Calculated properties

1. rhombohedral SrMn4O8 (space group R-3m): WC volume 12.4 Å³/atom
2. monoclinic NiI2 (space group C2/m): r2SCANh maximum site-projected spin moment 1.532 Bohr magnetons [observed: ordered moment 1.6 μB (for Ni, 4.2 K)]
3. L12 Pt3Fe (space group Pm-3m): DFT (LDA) (remark: not the ground state) magnetic moment 1.03 μB/atom [observed: Pt3Fe (disordered, Fm-3m): saturation moment per atom 1 μB (disordered by plastic deformation, 24.9 at.% Fe)]
4. ZrCl4 (space group P2/c): r2SCAN+rVV10 (remark: doubtful) direction-averaged hole mass mh (harmonic mean) 1.844 mₑ
5. orthorhombic GeS (space group Pnma), +3% biaxial strain in the (100) plane, other dimensions held: rev-vdW-DF2 electron effective mass 0.31 mₑ
6. rhombohedral ordered LiTa0.5Nb0.5O3 (space group R3), +2% biaxial strain in the (0001) plane, other dimensions held: DFT-PBEsol electron effective mass 1.22 mₑ
7. trigonal Cd2ZnBr6 (space group P-3m1): DFT (LDA) ΔHf -1.11 eV atom⁻¹
8. EuTlSSe (space group R3m): revPBE (remark: doubtful) DOS near EF (about ±0.2 eV) 1.041 states/eV per atom, spin polarization around the Fermi energy 85.06 %
9. In2NAs (space group Cm): DFT (r2SCAN) (remark: doubtful: the result may have an error that comes from the set-up or the analysis) average distance from the In site to its first coordination shell 2.354 Å
10. cubic CdO (space group Fm-3m): DFT-PBEsol aggregate compressional wave velocity VP 5.066 km s⁻¹, S-wave velocity of the polycrystalline material 2.428 km s⁻¹, Debye characteristic temperature from elastic data 345.7 K [observed: Debye temperature 255 K (NaCl structure, diffraction, neutral-atom scattering factors, X-ray Debye-Waller factors)]
11. C14 TiMn2, -0.75% biaxial strain in the (0001) plane: DFT-PBEsol DOS near EF (about ±0.4 eV) 1.280 states/eV per atom, energy relative to the unstrained structure 1.783 meV/atom, mean in-plane normal stress in the tension-positive convention -2.986 GPa
12. orthorhombic AgCuAl4 (space group Cmmm): PET-OMat-S (machine-learned potential) lowest Γ-point phonon frequency excluding acoustic modes (imaginary reported as negative) 56.82 cm-1
13. trigonal ordered In0.5Ga0.125Al0.375N (space group P3m1): BLYP (remark: doubtful: it includes the strain energy of another functional's geometry) ΔHf -0.58 eV atom⁻¹
14. Sn3Ge2SiN8 (space group Pm), -1% biaxial strain in the (001) plane: DFT-PBEsol calculated band gap 1.03 eV
15. trigonal TaNbMo (space group P3m1): MACE-MPA-0 (machine-learned potential) isotropic shear modulus μ (Hill approximation) 55.46 GPa, modulus of elasticity (Hill average) 154.1 GPa, c11 313.4 GPa, c12 195.4 GPa, c13 209.5 GPa, c33 251.9 GPa
16. monoclinic GeC (space group Pm), +1% uniaxial strain along [100]: DFT (r2SCAN) cell length a 5.144 Å, unit-cell edge length b 2.796 Å, c lattice constant 10.54 Å, theoretical density 5.567 g/cm³, average nearest-neighbor distance 1.800 Å, shortest C–neighbor distance in the first coordination shell 1.497 Å
17. monoclinic ordered PdPt3Ge0.5Si3.5 (space group Pm): DFT (r2SCAN) volume 15.3 Å³/atom
18. Ga3AlP4 (space group R3m), at 6 GPa: DFT-PBE dilatation ΔV/V -6.411 %
19. tetragonal Sr2HfPbO6 (space group P4/mmm): DFT-PBEsol isotropic shear modulus μ (Hill approximation) 80.62 GPa, modulus of elasticity (Hill average) 205.1 GPa, c11 305.3 GPa, c12 71.83 GPa, c13 73.90 GPa
20. tetragonal Hf2Nb2TiC5 (space group I4mm): PET-OMat-S (machine-learned potential) B0 253 GPa
21. WMo2S4TeSe, sheet, -3% biaxial strain in its plane: DFT-PBEsol energy relative to the unstrained structure 28.62 meV/atom, average in-plane stress (tensile positive) -5.330 N/m
22. tetragonal Sr2HfNbO6 (space group P4/mmm): DFT (LDA) volume 13.1 Å³/atom
23. TaSiCSn (space group Pmm2), at 2.5 GPa: DFT-PBE volume 16.7 Å³/atom
24. Te-I: PBE+D3(BJ) volume 31.7 Å³/atom [observed: volume 33.99 Å³/atom (diffraction)]
25. hexagonal Rh5B4 (space group P6_3/mmc), +2% uniaxial strain along [11-20]: MACE-MPA-0 (machine-learned potential) volume 10.9 Å³/atom [observed: unstrained Rh5B4 (P63/mmc): volume 10.72 Å³/atom (diffraction)]
26. rhombohedral ordered Sn0.25Si0.75O2 (space group R3m): GLLB-SC calculated band gap 6.72 eV
27. hexagonal HgS (space group P6_3/mmc): DFT (LDA) DOS near EF (about ±0.2 eV) 0.178 states/eV per atom, average Fermi velocity 4.443 10⁵ m/s, total energy with respect to the P3221 structure 125.0 meV/atom
28. orthorhombic ordered RuGe0.5Si0.5 (space group Pmn2_1), +1% biaxial strain in the (001) plane: DFT-PBEsol DOS near EF (about ±0.2 eV) 0.697 states/eV per atom, energy relative to the unstrained structure 2.854 meV/atom, mean in-plane normal stress in the tension-positive convention 3.472 GPa
29. rhombohedral ordered Ga0.5Al1.5O3 (space group R3), +1.5% biaxial strain in the (0001) plane, other dimensions held: DFT (LDA) lowest Γ-point phonon frequency excluding acoustic modes (imaginary reported as negative) 212.6 cm-1
30. 14H-SiC (space group P3m1), +1.6% uniaxial strain along [1-100], other dimensions held: GFN1-xTB (tight binding) calculated minimum direct energy gap 2.865 eV [observed: unstrained SiC (cubic, F-43m): smallest direct gap 6.0 eV (300 K)]
31. Mg2Hg3Te5 (space group Imm2): MACE-MPA-0 (machine-learned potential) isotropic shear modulus μ (Hill approximation) 13.75 GPa, modulus of elasticity (Hill average) 36.52 GPa, Poisson's ratio νH in the Hill approximation 0.328, aggregate compressional wave velocity VP 3.009 km s⁻¹, S-wave velocity of the polycrystalline material 1.524 km s⁻¹, Debye characteristic temperature from elastic data 153.8 K
32. tetragonal ordered Hf0.5Ti0.5O2 (space group I-4m2), +1.5% biaxial strain in the (110) plane, other dimensions held: CHGNet 0.3.0 (machine-learned potential) energy relative to the unstrained structure 6.408 meV/atom, mean in-plane normal stress in the tension-positive convention 5.205 GPa